{"formula": "La3TaO7", "sg": "C2221", "xc": "MACE-MPA-0 (machine-learned potential)", "cell volume per atom [Å^3/atom]": 15.5}
{"formula": "Ca2La4In2SO", "sg": "I4/mmm", "xc": "r2SCAN+D3(BJ)-ATM", "cell volume per atom [Å^3/atom]": 28.2}
{"formula": "Li3TaO4", "sg": "I-42m", "xc": "HSE06", "cell volume per atom [Å^3/atom]": 11.4, "expt.": "Li3TaO4 (C2/c): volume = 9.39 Å³/atom (diffraction)"}
{"formula": "W5Mo", "sg": "P4/mmm", "xc": "r²SCAN", "cell volume per atom [Å^3/atom]": 15.9}
{"formula": "Ni3InSn2", "sg": "P6/mmm", "xc": "PBEsol", "cell volume per atom [Å^3/atom]": 16.8}
{"formula": "ordered Sr0.25Ca0.75S", "sg": "P4/mmm", "case": "+0.75% uniaxial strain along [110]", "xc": "r2SCAN+D3(BJ)", "cell volume per atom [Å^3/atom]": 24.0}
{"formula": "RbYIn2I6", "sg": "R3", "xc": "PBEsol", "cell volume per atom [Å^3/atom]": 45.5}
{"formula": "KIrS2", "sg": "R-3m", "xc": "PBEsol", "cell volume per atom [Å^3/atom]": 19.5}
{"formula": "MgAgInSn", "sg": "P3m1", "xc": "HSE06", "cell volume per atom [Å^3/atom]": 24.6}
{"formula": "Cs3Bi3SeS5", "sg": "Cm", "xc": "r²SCAN", "cell volume per atom [Å^3/atom]": 31.3}
{"formula": "CaAg2SiSTe3", "sg": "Cm", "xc": "r2SCANh+SOC", "cell volume per atom [Å^3/atom]": 29.5}
{"formula": "CaPtGe", "sg": "Imm2", "xc": "HSE06", "cell volume per atom [Å^3/atom]": 19.8, "expt.": "CaPtGe (Pnma): volume = 19.59 Å³/atom (diffraction)"}
{"formula": "CuAsS", "sg": "P-3m1", "xc": "r2SCAN+SOC", "cell volume per atom [Å^3/atom]": 19.2, "expt.": "CuAsS (Pnma): volume = 19.35 Å³/atom (298 K, diffraction)"}
{"formula": "CsRbLi2Te2", "sg": "P4mm", "xc": "SevenNet-l3i5 (machine-learned potential)", "cell volume per atom [Å^3/atom]": 34.1}
{"formula": "B2AsN", "sg": "P-4m2", "case": "+1.5% biaxial strain in the (001) plane", "xc": "HISS", "cell volume per atom [Å^3/atom]": 9.5}
{"formula": "2H-WSe2", "case": "+1% uniaxial strain along [11-20]", "xc": "MACE-MPA-0+D3(BJ) (machine-learned potential)", "cell volume per atom [Å^3/atom]": 20.7, "expt.": "unstrained WSe2 (P63/mmc): volume = 20.26 Å³/atom (diffraction)"}
{"formula": "Pb5SeTe4", "sg": "C2/m", "case": "+1% biaxial strain in the (010) plane", "xc": "GFN1-xTB (tight binding)", "cell volume per atom [Å^3/atom]": 29.5}
{"formula": "MgCdHgTe3", "sg": "P-4m2", "xc": "LDA", "cell volume per atom [Å^3/atom]": 33.1}
{"formula": "TiV2Co6Sn3", "sg": "Immm", "case": "at 16 GPa", "xc": "PET-OMat-S (machine-learned potential)", "cell volume per atom [Å^3/atom]": 12.7}
{"formula": "ZrRu4Si3", "sg": "P4/mmm", "xc": "PBEsol", "cell volume per atom [Å^3/atom]": 13.4}
{"formula": "Pt3Se4Te2", "sg": "P3m1", "case": "+1.6% uniaxial strain along [11-20]", "xc": "r2SCAN+D3(BJ)", "cell volume per atom [Å^3/atom]": 21.9}
{"formula": "CaZnGa", "sg": "P6_3/mmc", "case": "at 0.5 GPa", "xc": "PBEsol+D3(BJ)", "cell volume per atom [Å^3/atom]": 19.2}
{"formula": "TiZrGe", "sg": "P4/nmm", "xc": "PET-MAD-S 1.6 (machine-learned potential)", "cell volume per atom [Å^3/atom]": 18.6}
{"formula": "Sr2NbO4", "sg": "I4/mmm", "xc": "vdW-DF-cx", "cell volume per atom [Å^3/atom]": 14.7}
{"formula": "ZnO", "sg": "P6_3mc", "xc": "N12-SX", "cell volume per atom [Å^3/atom]": 12.0}
{"formula": "TaMo4", "sg": "R-3m", "xc": "HISS", "cell volume per atom [Å^3/atom]": 15.8}
{"formula": "Y2RuSi", "sg": "Amm2", "xc": "WC", "cell volume per atom [Å^3/atom]": 21.2}
{"formula": "Na2ZnSiS2Se2", "sg": "Fmm2", "case": "-1.2% biaxial strain in the (010) plane", "xc": "WC", "cell volume per atom [Å^3/atom]": 23.6}
{"formula": "CuSn4", "sg": "Ccce", "case": "+1% uniaxial strain along [010]", "xc": "PBEsol", "cell volume per atom [Å^3/atom]": 23.5}
{"formula": "Al2GaB6", "sg": "R-3m", "xc": "WC", "cell volume per atom [Å^3/atom]": 8.8}
{"formula": "chalcopyrite CuInS2", "sg": "I-42d", "xc": "PET-OMat-S (machine-learned potential)", "cell volume per atom [Å^3/atom]": 21.7, "expt.": "volume = 21.04 Å³/atom (diffraction)"}
{"formula": "HfTaNbC3", "sg": "I4mm", "xc": "r²SCAN", "cell volume per atom [Å^3/atom]": 11.6}